{"compound": "Fe3Sn", "space_group": "No. 225", "method": "GGA-PBEsol", "elastic stiffness c12 [GPa]": 160.7, "elastic stiffness c44 [GPa]": 110.3, "largest local spin magnetic moment μ_spin [μB]": 2.554, "Poisson's ratio (Hill)": 0.368, "measured": "Fe3Sn (P63/mmc): ordered moment = 2.27 μB (single crystal, for Fe, 2 K, SQUID saturation magnetisation per Fe)"}
{"compound": "Li2SrGa2", "space_group": "I4/mmm", "system": "+3% biaxial strain in the (001) plane", "method": "PET-OMat-S (machine-learned potential)", "atomic volume [Å³ per atom]": 23.4}
{"compound": "Ca2HfRuO6", "space_group": "No. 123", "system": "lattice fixed to that of Sr2HfRuO6", "method": "GGA-PBE", "calculated E_gap [eV]": 0.00}
{"compound": "CoPd", "space_group": "No. 156", "system": "-2.4% uniaxial deformation along [0001]", "method": "GGA-PBE", "magnetic moment per atom [μ_B/atom]": 1.09, "measured": "unstrained CoPd (phase not stated): saturation moment per atom = 1.16 μB"}
{"compound": "La4HfZr2O12", "space_group": "No. 148", "system": "+2% uniaxial deformation along [11-20]", "method": "GGA-PBE", "harmonic mean of the directional hole effective masses [m0]": 1.099}
{"compound": "ordered Ge0.5Si2.5N4", "space_group": "No. 6", "system": "(001)-plane biaxial strain: +3%, cell clamped out of plane", "method": "GGA-PBEsol", "harmonic mean of the directional hole effective masses [m0]": 1.060, "energy difference ΔE with respect to the unstrained lattice [meV atom⁻¹]": 31.15, "mean in-plane normal stress in the tension-positive convention [GPa]": 14.73}
{"compound": "PbGe3", "space_group": "No. 115", "system": "lattice fixed to that of SnGe3", "method": "WC", "remark": "doubtful", "average DOS within approximately ±0.2 eV of the Fermi level [states/eV per atom]": 0.096}
{"compound": "ordered Mg0.5Zn0.5O", "space_group": "No. 123", "system": "-0.8% uniaxial deformation along [110]", "method": "rigid-ion Morse (force field)", "energy difference ΔE with respect to the unstrained lattice [meV atom⁻¹]": 0.481, "stress along the uniaxial loading direction (positive for tension) [GPa]": -2.089}
{"compound": "Mg3Zn4S3Se4", "space_group": "No. 44", "system": "biaxial ε_∥ = -1.5%, (001) plane", "method": "vdW-DF-cx", "atomic volume [Å³ per atom]": 23.2}
{"compound": "TaP", "space_group": "No. 187", "method": "GGA-PBE", "atomic volume [Å³ per atom]": 15.9}
{"compound": "CoBr2", "space_group": "No. 12", "method": "rev-vdW-DF2", "largest local spin magnetic moment μ_spin [μB]": 2.246, "measured": "CoBr2 (P-3m1): ordered moment = 2.8 μB (for Co, neutron diffraction)"}
{"compound": "CrFeCN", "space_group": "P3m1", "system": "-2.4% biaxial strain in the (0001) plane, other dimensions held", "method": "GGA-PBEsol", "magnetic moment per atom [μ_B/atom]": 0.50}
{"compound": "R8 Si", "method": "SCC-DFTB (tight binding)", "atomic volume [Å³ per atom]": 18.2, "measured": "Si (Fd-3m): volume = 20.02 Å³/atom (300 K, diffraction)"}
{"compound": "InAlO3", "space_group": "No. 155", "method": "LDA", "remark": "doubtful", "harmonic mean of the directional hole effective masses [m0]": 1.622}
{"compound": "Mg2CrMoO8", "space_group": "No. 38", "system": "-2.25% [100] uniaxial strain, lateral dimensions fixed", "method": "LDA+U", "calculated E_gap [eV]": 2.79}
{"compound": "HfZrGe2O8", "space_group": "I-4", "system": "+1% biaxial strain in the (001) plane", "method": "GGA-PBE", "strain perpendicular to the (001) plane [%]": -0.836}
{"compound": "AgAlO2", "space_group": "No. 194", "system": "(0001)-plane biaxial strain: +1.5%, cell clamped out of plane", "method": "GGA-PBEsol", "lowest zone-center optical phonon frequency (negative if imaginary) [cm-1]": 51.25, "⟨ε_∞⟩": 5.871, "direction-averaged n(0)": 2.423, "optical anisotropy Δn (n_e − n_o)": -0.154}
{"compound": "zinc-blende BeSe", "method": "GW (G₀W₀@PBE)", "calculated E_gap [eV]": 3.82, "measured": "band gap = 4.2 eV"}
{"compound": "ordered TlCl0.5I0.5", "system": "two-dimensional structure, isotropic in-plane strain of +3%", "method": "GGA-PBE", "remark": "doubtful", "EA [eV]": 2.87}
{"compound": "2H-GaAs", "method": "PBE+D3", "elastic Debye temperature θ_D [K]": 323.2, "measured": "GaAs (zinc blende, F-43m): Debye temperature = 360 K (calorimetric)"}
{"compound": "LiBiI4", "space_group": "Imma", "method": "r²SCAN", "harmonic mean of the directional hole effective masses [m0]": 0.779}
{"compound": "W2VS4Se2", "system": "two-dimensional structure", "method": "GGA-PBEsol", "remark": "doubtful", "work function Φ [eV]": 5.40}
{"compound": "IrO2", "space_group": "P42/mnm", "method": "PET-OMAD-S (machine-learned potential)", "G_H [GPa]": 100.5, "polycrystalline Young's modulus (Hill) [GPa]": 270.1, "elastic stiffness c11 [GPa]": 322.5, "elastic stiffness c12 [GPa]": 275.3, "elastic stiffness c13 [GPa]": 202.6, "elastic stiffness c33 [GPa]": 624.2}
{"compound": "alpha-V2O5", "space_group": "Pmmn", "method": "LDA", "remark": "doubtful: it relaxed to a cell whose proportions differ from the given one's by over 8%", "G_H [GPa]": 49.53, "polycrystalline Young's modulus (Hill) [GPa]": 129.5}
{"compound": "Fe2CoNi", "space_group": "P4/mmm", "system": "-0.5% biaxial strain in the (001) plane", "method": "MEAM (force field)", "atomic volume [Å³ per atom]": 11.5}
{"compound": "ScAlN2", "space_group": "P3m1", "system": "+3% biaxial strain in the (0001) plane", "method": "GGA-PBE", "strain perpendicular to the (0001) plane [%]": -4.735}
{"compound": "ordered GaP0.375As0.625", "space_group": "No. 3", "method": "MS2", "calculated direct gap E_g,dir [eV]": 1.412}
{"compound": "Cs2AgPBr6", "space_group": "No. 123", "method": "SevenNet-l3i5 (machine-learned potential)", "bulk modulus B [GPa]": 22}
{"compound": "ordered NbSi1.5Ge0.5C2", "space_group": "No. 160", "method": "PET-MAD-S 1.6 (machine-learned potential)", "remark": "doubtful: it includes the strain energy of another functional's geometry", "formation enthalpy [eV per atom]": -0.03}
{"compound": "Na6GeTe", "space_group": "No. 187", "method": "PET-OMat-S (machine-learned potential)", "G_H [GPa]": 6.55, "polycrystalline Young's modulus (Hill) [GPa]": 17.32, "elastic stiffness c11 [GPa]": 27.64, "elastic stiffness c12 [GPa]": 18.62, "elastic stiffness c13 [GPa]": 5.46, "elastic stiffness c33 [GPa]": 33.05}
{"compound": "Cd2PbSSe2", "space_group": "No. 119", "system": "lattice fixed to that of Cd2HgSSe2", "method": "LDA", "electron band mass [m0]": 0.25}
{"compound": "TiPtTe4", "space_group": "No. 10", "method": "r²SCAN", "average DOS within approximately ±0.2 eV of the Fermi level [states/eV per atom]": 0.448, "spin polarization around the Fermi energy [%]": 40.38, "largest local spin magnetic moment μ_spin [μB]": 0.255}